Computed values

According to PBE+D3(BJ), PSe [P3̄m1] (+0.75% uniaxial strain along [11-20]) has a volume of 19 Å³/atom.
According to PET-OMat-S (machine-learned potential), tetragonal trizinc diphosphide has a volume of 19 Å³/atom. Measurements on it find a volume of 18.59 Å³/atom (diffraction).
According to PET-OMat-S (machine-learned potential), spinel Ni₂CoS₄ has a volume of 15 Å³/atom.
According to PET-OMat-S (machine-learned potential), Sr2TiMnO6 [P4/mmm] (remark: not the ground state) has a volume of 12 Å³/atom.
At the PET-OMat-S (machine-learned potential) level, BaNi₂GePb [I4mm] shows a volume of 23 Å³/atom.
At the DFT-LDA level, B2 CoTi (remark: doubtful) shows a volume of 12 Å³/atom.
At the PBE+U level, ordered Zr₀.₇₅Ti₀.₂₅O₂ [Pmm2] shows a volume of 11 Å³/atom.
According to MACE-MPA-0 (machine-learned potential), gadolinium scandium oxide [P3m1] has a volume of 13 Å³/atom. In experiments on GdScO3 (Pnma), the volume is 12.47 Å³/atom (diffraction).
According to DFT (PBEsol), ordered Ge₀.₂₅Si₀.₇₅O₂ [P3] has a volume of 16 Å³/atom.
According to DFT (PBE), ordered Hf₀.₆Zr₀.₄N [R3̄m] (+1% biaxial strain in the (0001) plane) has a volume of 12 Å³/atom.
At the PET-OMAD-S (machine-learned potential) level, InBSb₂ [P4̄m2] shows a volume of 25 Å³/atom.
According to MACE-MPA-0 (machine-learned potential), scandium yttrium aluminum oxide (ScYAl₂O₆) [P4/mmm] (at 20 GPa) has a volume of 9 Å³/atom.
At the DFT (PBE) level, alpha-disodium disulfide (at 0.5 GPa) shows a volume of 22 Å³/atom. As measured, NaS (R-3m) at ambient pressure has a volume of 26.23 Å³/atom (diffraction).
According to DFT-LDA, L10 FeNi has a volume of 10 Å³/atom. Measurements on it find a volume of 11.49 Å³/atom (diffraction).
At the DFT (PBEsol) level, ordered CdTe₀.₇₅Se₀.₂₅ [P4̄3m] shows a volume of 33 Å³/atom.
At the PET-MAD-S 1.6 (machine-learned potential) level, ilmenite-type zinc metatitanate (+2.4% uniaxial strain along [11-20]) shows a volume of 10 Å³/atom.
At the MACE-MPA-0 (machine-learned potential) level, ditantalum pentoxide [Cmmm] (-1.5% uniaxial strain along [001]) shows a volume of 14 Å³/atom. Experimentally, unstrained Ta2O5 (Pmmm) has a volume of 12.73 Å³/atom (diffraction).
At the MACE-MPA-0 (machine-learned potential) level, ZnIn2GeO6 [P-6m2] shows a volume of 13 Å³/atom.
At the MACE-MPA-0 (machine-learned potential) level, KYAg₈ intermetallic [C2/m] shows a volume of 23 Å³/atom.
At the DFT (PBEsol) level, α-cristobalite SiO2 [P41212] (+2% biaxial strain in the (100) plane) shows a volume of 16 Å³/atom. Experiment gives unstrained SiO2 (P41212) a volume of 14.27 Å³/atom (296 K, diffraction).
According to WC, tungsten rhenium oxide (WReO₆) [P4/mmm] has a volume of 14 Å³/atom.
According to PET-OMat-S (machine-learned potential), tungsten molybdenum oxide (W₂MoO₉) [P4/mmm] (at 2 GPa) has a volume of 14 Å³/atom.
At the MS2 level, ordered Hf₀.₅Zr₀.₅ [Cmmm] shows a volume of 22 Å³/atom.
According to DFT (PBEsol), Al₃InP₂As₂ [R3m] (-2.25% biaxial strain in the (0001) plane) has a volume of 22 Å³/atom.